First-principles data

TaMo3Ru10Co2 (space group I4/mmm) (at 10 GPa) was studied in PET-MAD-S 1.6 (machine-learned potential), where its volume per atom equals 13 A^3/atom.
AuCaIn4IrSr (space group No. 1) (biaxial ε∥ = -1%, (001) plane) was studied in DFT-r2SCAN, where its volume per atom equals 24 A^3/atom.
Within DFT-PBEsol, Au5Cu5Sn2 (space group No. 3) (at 7.5 GPa) is found to have a volume per atom of 15 A^3/atom.
Within DFT-PBEsol, In4AlSb4As (space group I-4m2) is found to have a volume per atom of 32 A^3/atom.
When LaAlO3 (Pm-3m) is measured, the volume is 11.08 Å³/atom (diffraction). LaAlO3 (space group P3m1) was studied in SevenNet-0 (machine-learned potential), where its volume per atom equals 14 A^3/atom.
Within DFT (LDA), BaCa2NP (space group P4/mmm) is found to have a volume per atom of 23 A^3/atom.
BaHgSi (space group No. 194) was studied in DFT-PBEsol, where its volume per atom equals 28 A^3/atom.
Within vdW-DF, AlBiS (space group No. 36) (biaxial ε∥ = -3%, (001) plane) is found to have a volume per atom of 28 A^3/atom.
Within DFT-r2SCAN, BiLaO3 (space group No. 164) is found to have a volume per atom of 16 A^3/atom.
Fe2MnPd5Pt2 (space group No. 99) was studied in PET-OMat-S (machine-learned potential), where its volume per atom equals 15 A^3/atom.
Within DFT-r2SCAN, ClErLa2O4 (space group No. 123) (remark: not the ground state) is found to have a volume per atom of 18 A^3/atom.
ScRh4Ga3 (space group Pmmm) was studied in PET-OMat-S (machine-learned potential), where its volume per atom equals 15 A^3/atom.
ClCs2F3Pd (space group No. 38) was studied in DFT-HSE06, where its volume per atom equals 27 A^3/atom.
Experiment gives CsNiF3 (P63/mmc) a volume of 17.60 Å³/atom (diffraction). Within DFT-PBEsol, hexagonal CsNiF3 (space group P63/mmc) (spins alternating (0001) planes) is found to have a volume per atom of 17 A^3/atom.
lithium indium oxide (space group No. 166) was studied in DFT-r2SCAN, where its volume per atom equals 14 A^3/atom.
Within DFT-PBEsol, PtAgF6 (space group R-3) (at 12 GPa) is found to have a volume per atom of 11 A^3/atom.
Nb2PtPd3 (space group Pmm2) (+0.75% biaxial strain in the (100) plane) was studied in DFT-r2SCAN, where its volume per atom equals 16 A^3/atom.
Within SevenNet-0 (machine-learned potential), BaCu2SiSe4 (space group I222) (+0.8% uniaxial strain along [100]) is found to have a volume per atom of 25 A^3/atom.
Within DFT-PBEsol, ErO8Rb3V2 (space group No. 164) (remark: not the ground state) is found to have a volume per atom of 17 A^3/atom.
Ag6CdGa (space group No. 123) was studied in WC, where its volume per atom equals 17 A^3/atom.
ScInGaAlAs4 (space group Pm) was studied in DFT-r2SCAN, where its volume per atom equals 26 A^3/atom.
RuGaCl6 (space group R-3) (+3% biaxial strain in the (0001) plane) was studied in CHGNet 0.3.0 (machine-learned potential), where its volume per atom equals 23 A^3/atom.
Pt5Rh (space group No. 123) (biaxial ε∥ = +1.5%, (001) plane) was studied in DFT-r2SCAN, where its volume per atom equals 15 A^3/atom.
Within DFT-PBEsol, ordered CaGa3Si0.5Ge0.5 (space group No. 38) is found to have a volume per atom of 20 A^3/atom.